## CrB-type HfAl (No. 63), at 5 GPa
r²SCAN results
atomic volume: 18.0 A^3/atom

## Pt (No. 225), at 10 GPa
EAM (force field) results
atomic volume: 14.6 A^3/atom
expt.: Pt (Fm-3m) at ambient pressure: volume 15.09 Å³/atom (diffraction)

## Nb2CN (Pm), -1% biaxial strain in the (100) plane
r²SCAN results
atomic volume: 10.9 A^3/atom

## SiGe (No. 8)
SevenNet-0 (machine-learned potential) results
atomic volume: 21.9 A^3/atom